TM predicts that Ru$_{2}$Mn in P$\bar{3}$m1 (remark: not the ground state) has a magnetic moment of 1.0 Bohr magnetons per atom. r2SCAN predicts that WCo$_{7}$ in Fm$\bar{3}$m ((001) plane strained biaxially by +2%) has a magnetic moment of 1.1 Bohr magnetons per atom. PBEsol+SOC predicts that RhNi$_{3}$ in Pmmn has a magnetic moment of 0.7 Bohr magnetons per atom. r2SCAN predicts that Ti$_{5}$Mn$_{3}$ in P4/mmm (same cell size and shape as Zr$_{5}$Mn$_{3}$) (remark: doubtful) has a magnetic moment of 0.1 Bohr magnetons per atom. PBEsol gives natrochalcite-type RbH$_{3}$Cu$_{2}$S$_{2}$O$_{10}$ (same cell size and shape as KH$_{3}$Cu$_{2}$S$_{2}$O$_{10}$) a magnetic moment of 0.1 Bohr magnetons per atom. HSE06 gives NaGdSe$_{2}$ in R$\bar{3}$m a magnetic moment of 1.8 Bohr magnetons per atom. HSE12s predicts that Ag$_{4}$Fe$_{2}$Sn$_{2}$Se$_{7}$S in Pm (at 2 GPa) has a magnetic moment of 0.0 Bohr magnetons per atom. WC predicts that ErTiSi in P4/nmm has a magnetic moment of 0.9 Bohr magnetons per atom. MS-B86bl gives CrCoPd6 in P4/mmm (remark: not the ground state) a magnetic moment of 0.7 Bohr magnetons per atom. TASK predicts that TlMnF$_{6}$ in R$\bar{3}$ has a magnetic moment of 0.5 Bohr magnetons per atom. r²SCAN+rVV10 predicts that C$_{4}$H$_{10}$Br$_{2}$CuN$_{10}$ in P$\bar{1}$ (at 4 GPa) has a magnetic moment of 0.0 Bohr magnetons per atom. PBEsol predicts that CoPt$_{2}$Ni$_{5}$ in I4/mmm (+1.5% uniaxial deformation along [001]) has a magnetic moment of 0.7 Bohr magnetons per atom. HSE06 gives Pu$_{4}$SeS$_{3}$ in Pm$\bar{3}$m ((001) plane strained biaxially by +0.8%) a magnetic moment of 2.8 Bohr magnetons per atom. r2SCAN gives Mn$_{2}$Co$_{2}$Al$_{7}$ in C2/m ((001) plane strained biaxially by +2%) a magnetic moment of 0.6 Bohr magnetons per atom. r²SCAN-L predicts that Ni$_{4}$In in Imma has a magnetic moment of 0.2 Bohr magnetons per atom. PBEsol predicts that Sr$_{4}$CrFeO$_{6}$ in C2/m (+0.8% uniaxial deformation along [001]) has a magnetic moment of 0.1 Bohr magnetons per atom. LDA gives MnZn$_{6}$ in Cmmm a magnetic moment of 0.4 Bohr magnetons per atom. r²SCAN+D3(BJ) gives TiV$_{3}$S$_{5}$Te$_{3}$ in P3m1 a magnetic moment of 0.2 Bohr magnetons per atom. PBEsol+SOC gives NpN2 in Fm-3m (remark: doubtful) a magnetic moment of 0.0 Bohr magnetons per atom. Experimentally, MnCo2Ge (Fm-3m) has a saturation moment per atom of 1.232 μB. HSE06 predicts that full-Heusler MnCo$_{2}$Ge has a magnetic moment of 1.3 Bohr magnetons per atom. r²SCAN+rVV10 gives RhNi$_{3}$Cu$_{4}$ in I4/mmm (at 10 GPa) a magnetic moment of 0.3 Bohr magnetons per atom. B1WC predicts that BeMn3Te4 in P-4m2 has a magnetic moment of 0.0 Bohr magnetons per atom. HSE06 predicts that TaIrCo$_{4}$ in F$\bar{4}$3m ((001) plane strained biaxially by +1.5%) has a magnetic moment of 1.3 Bohr magnetons per atom. PBEsol gives Co$_{5}$CuTi$_{6}$ in Cmmm ((100) plane strained biaxially by +2%) a magnetic moment of 0.2 Bohr magnetons per atom.